Computed values

At the HSE06 level, monoclinic TiBa2O4 shows an atomic volume of 17.8 Å³ per atom. Experiment gives it a volume of 17.61 Å³/atom (diffraction).

At the r2SCAN level, Mn5Fe3 [Cmmm] shows a net spin moment of 1.10 μ_B/atom.

According to HSE06, ilmenite-type SnCdO3 has a theoretical energy gap of 2.79 eV. Measurements on it find a band gap of 3.07 eV (ilmenite).

At the r2SCAN level, Gd3SbO3 [#12] shows a theoretical energy gap of 0.80 eV.